Computed values

| Compound | Space group | Case | observed | Functional | Remark | Result |
|---|---|---|---|---|---|---|
| Pr2BiVO8 | I-4m2 | - | - | r²SCAN | 4f levels left out | calculated band gap 2.2 eV |
| CuHf2Si2(001) surface | C2/m | - | - | r²SCAN | - | surface energy 1.9 J/m2 |
| Ga4Sb3As | I-42m | - | - | the study of doping limits (r2SCAN+rVV10, against HSE06's band edges) | - | n-type doping limit below the conduction-band bottom -0.24 eV; p-type doping limit above the valence-band top -0.85 eV |
| boron monoselenide(0001) surface | R-3m | - | - | r2SCAN+rVV10 | - | surface energy 0.1 J/m2 |
| Zr2GaSb3 | P-4m2 | - | - | r²SCAN | - | elongation of the equilibrium shape 1; flatness of the equilibrium shape 1.32; share of the equilibrium shape on its main form of face 24 %; mean surface energy of the equilibrium shape 1.01 J/m²; formation energy of a 5 nm particle -0.479 eV per atom; sphericity of the equilibrium shape 0.94 |
| Sn2MnI6 | P-31m | - | - | r2SCAN+U+rVV10 | - | volume 39 Å³/atom |
| cadmium pyrovanadate | C2/m | - | - | r²SCAN | - | bulk modulus 95 GPa |
| CrB-type scandium monosilicide | - | - | - | r²SCAN | - | mean energy of a set of vacancies 2.13 eV |
| CoHf2Si2(10-1) surface | C2/m | - | - | r²SCAN | - | surface energy 2.4 J/m2 |
| SnCaTeO6 | P312 | - | - | the study of doping limits (r2SCAN, against HSE06's band edges) | - | n-type doping limit below the conduction-band bottom 0.23 eV; p-type doping limit above the valence-band top 2.07 eV |
| Ga2CaP2(10-10) surface | P6_3/mmc | - | - | r2SCAN+rVV10 | - | surface energy 1.0 J/m2 |
| HfBaN2 | P4/nmm | - | band gap = 2.17 eV (polycrystal, optical absorption edge) | HSE06 | - | calculated band gap 2.2 eV |
| NbCa2O4 | Pbam | - | - | r²SCAN | - | density 4.38 g/cm³; energy above competing phases 75 meV/atom |
| CuY3O6 | P-1 | temperature: 300 | - | PET-OMAD, anharmonic (SCPH), static frequency at 300 K, on a structure that the potential relaxed and DFT didn't | - | static frequency of the lowest optical mode at Γ at 300 K by SCPH in a learned potential 103 cm⁻¹ |
| ReNb3Zr2(20-25) surface | R-3m | - | - | r²SCAN | - | work function 3.6 eV |
| Sn6Mn6Hf | P6/mmm | - | - | r²SCAN | - | energy of the cheapest swap of two unlike atoms 1.29 eV |
| Sn3Zr5Se | P6_3/mcm | - | - | r²SCAN | - | density 7.60 g/cm³; energy above competing phases -38 meV/atom; cohesive energy 5.41 eV/atom; states at Fermi level 0.36 per eV per atom |
| Pt4Sr2As2P(114) surface | I-4m2 | - | - | RPBE | on (114), nearest to Pt | barrier to splitting gaseous H2 in RPBE 0.22 eV |
| In3GaP4 | I-42m | - | - | r2SCAN+rVV10 | - | formation energy -0.4 eV/atom |
| YPSe4(001) surface | P-1 | - | - | r2SCAN+rVV10 | - | surface energy 0.1 J/m2 |
| SnCd2SiP4 | I-4 | - | - | r2SCAN, without spin-orbit coupling, over all directions | - | electron effective mass 0.17 m_e |
| Li2Ba5W3O15 | P63mc | - | - | r2SCAN+rVV10 | - | formation energy -2.9 eV/atom |
| Cu | Fm-3m | - | - | r2SCAN+D4 | - | formation energy 0.0 eV/atom |
| Al24Sr16CO48Se3 | F-43m | - | - | r²SCAN | - | calculated band gap 0.0 eV |
| ScHf2Sb | Cmcm | (010) surface | - | r²SCAN | - | work function 2.8 eV |
| B2AsP | I-42d | - | - | the study of doping limits (r2SCAN, against HSE06's band edges) | - | n-type doping limit below the conduction-band bottom -0.34 eV; p-type doping limit above the valence-band top -0.95 eV |
| GaSrH5 | Pnma | - | - | r²SCAN | - | volume 13 Å³/atom |
| BiPd2Te(10-10) surface | P-6m2 | - | - | RPBE | - | adsorption energy of CO by RPBE -0.68 eV; adsorption energy of COOH by RPBE 0.26 eV; adsorption energy of CO less that of COOH by RPBE -0.94 eV |
| CuCrP2Se6 | C2 | - | - | r²SCAN | - | barrier to sliding 0.62 meV/Å²; barrier to sliding, at the harder gap if there are two 0.62 meV/Å² |
| LuBi8In7O24 | P1 | - | - | r2SCANh | - | formation energy -1.6 eV/atom |
| Si4TeS | P2/c | no spin | - | r2SCAN+rVV10 | - | formation energy 0.0 eV/atom |
| Re3NbTa4(001) surface | Pmmm | - | - | RPBE | - | adsorption energy of H by RPBE -0.83 eV |